With EAM (force field), we obtain for TiCoCu<sub>2</sub> (space group P4mm) (+0.5% (001) biaxial strain) (remark: doubtful: it relaxed to a cell whose proportions differ from the given one's by over 8%) an energy relative to the unstrained cell of 0.131 meV/atom and a mean in-plane stress, positive in tension of 0.325 GPa.
With DFT (PBEsol), we obtain for PtGe (space group F-43m) a density of states within about 0.2 eV of the Fermi level of 0.426 states/eV per atom, a mean Fermi velocity of 9.435 10⁵ m/s and an energy relative to the Pnma structure of 384.4 meV/atom.
Calculations on Cu<sub>3</sub>CoNi<sub>2</sub>P<sub>3</sub> (space group Amm2) (-1% (010) biaxial strain) with MS2 yield a computed band gap of 0.00 eV.
With PET-OMAD-S (machine-learned potential), we obtain for Sr<sub>6</sub>N<sub>2</sub>BiP (space group Fm-3m) a volume of 26.3 Å³ per atom.
With PBE+D3(BJ), we obtain for MgB<sub>2</sub>Cl<sub>8</sub> (space group P-3m1) a volume of 24.7 Å³ per atom.
With DFT (PBEsol), we obtain for Co<sub>7</sub>NiSi<sub>8</sub> (space group R3) (+0.75% (0001) biaxial strain) a strain normal to the (0001) plane of -0.548 %.
Calculations on ScVMo<sub>2</sub> (space group P2/m) (+1.5% (010) biaxial strain) with DFT (PBEsol) yield a longest distance from V to its first shell of neighbours of 3.234 Å and a strain normal to the (010) plane of -1.680 %.
Calculations on In3Ga5N8 (space group Pm) (+0.5% biaxial strain in the (001) plane) with DFT (PBEsol) yield a lattice constant a of 5.405 Å, a lattice constant b of 6.646 Å, a lattice constant c of 5.731 Å, a density of 6.494 g/cm³, a mean distance to the nearest neighbour of 1.984 Å and a shortest distance from In to its first shell of neighbours of 2.112 Å.
With MACE-MPA-0 (machine-learned potential), we obtain for Rh2O3(II)-type In<sub>2</sub>O<sub>3</sub> (+1.5% (001) biaxial strain) an energy relative to the unstrained cell of 4.671 meV/atom and a mean in-plane stress, positive in tension of 3.824 GPa.
Calculations on Ti4CoNi3Si4 (space group Pm) (+1% biaxial strain in the (001) plane) with DFT (PBE) yield a density of states within about 0.4 eV of the Fermi level of 0.659 states/eV per atom, an energy relative to the unstrained cell of 2.338 meV/atom and a mean in-plane stress, positive in tension of 2.940 GPa.
Experimentally, ScAuGe (P63mc) at ambient pressure has a = 4.308 Å (Guinier powder X-ray diffraction). Calculations on ScAuGe (space group P6<sub>3</sub>mc) (under 5 GPa) with r2SCAN meta-GGA yield a lattice constant a of 4.280 Å, a lattice constant c of 6.775 Å, a density of 9.717 g/cm³, a mean distance to the nearest neighbour of 2.645 Å, a shortest distance from Au to its first shell of neighbours of 2.561 Å and a longest distance from Au to its first shell of neighbours of 2.813 Å.
Calculations on a freestanding sheet of GeSnI<sub>4</sub> (under an in-plane biaxial strain of -1.5%) with HSE06+D3(BJ) yield a computed band gap of 2.58 eV.
Calculations on SnGeSSe<sub>3</sub> (space group P3m1) (-2.4% (0001) biaxial strain) with r2SCAN+D3(BJ) yield a lattice constant a of 3.581 Å, a lattice constant c of 12.43 Å, a density of 5.539 g/cm³, a mean distance to the nearest neighbour of 2.565 Å, a shortest distance from Se to its first shell of neighbours of 2.547 Å and a longest distance from Se to its first shell of neighbours of 2.644 Å.
With DFT (PBE), we obtain for Nb (under 10 GPa) a density of states within about 0.2 eV of the Fermi level of 1.463 states/eV per atom and a mean Fermi velocity of 5.792 10⁵ m/s.
With PBE+D3(BJ), we obtain for NbW<sub>3</sub>Se<sub>8</sub> (space group Imm2) (under 6 GPa) a volume of 18.5 Å³ per atom.
With rVV10, we obtain for MoHfS<sub>4</sub> (space group P-6m2) a volume of 20.5 Å³ per atom.
Calculations on Sr<sub>2</sub>HfGeO<sub>6</sub> (space group Fm-3m) with DFT (PBE) (remark: doubtful) yield a hole mass (harmonic mean over directions) of 1.213 m_e.
Calculations on antiperovskite Sr<sub>3</sub>PbO (space group Pm-3m) with DFT (PBEsol) yield a longitudinal speed of sound in a polycrystal of 4.026 km/s, a transverse speed of sound in a polycrystal of 2.505 km/s and an elastic Debye temperature of 274.7 K.
Calculations on a freestanding sheet of GeI<sub>2</sub> with MS2 yield a hole mass (harmonic mean over directions) of 0.817 m_e.
With DFT (PBEsol), we obtain for Ga<sub>2</sub>AlN<sub>3</sub> (space group P3m1) (+2% (11-20) biaxial strain) a strain normal to the (11-20) plane of -1.134 %.
Calculations on Ag<sub>4</sub>MnO<sub>3</sub> (space group Ama2) with r2SCAN meta-GGA yield a magnetic moment of 0.00 μB per atom.
With r2SCAN meta-GGA, we obtain for TaNb<sub>3</sub>C<sub>2</sub>N<sub>2</sub> (space group Pmm2) (+0.5% (001) biaxial strain) a lattice constant a of 2.877 Å, a lattice constant b of 6.048 Å, a lattice constant c of 5.174 Å, a density of 9.439 g/cm³, a mean distance to the nearest neighbour of 2.245 Å and a shortest distance from Nb to its first shell of neighbours of 2.236 Å.
Calculations on LiBiV4O12 (space group P-1) (at 2.5 GPa) with r2SCAN meta-GGA yield a longest distance from Li to its first shell of neighbours of 2.214 Å and a change in volume of -2.803 %.
When WP (Pnma) is measured, the volume is 14.39 Å³/atom (diffraction). Calculations on WP (space group P6<sub>3</sub>mc) with PET-OMat-S (machine-learned potential) yield a volume of 16.2 Å³ per atom.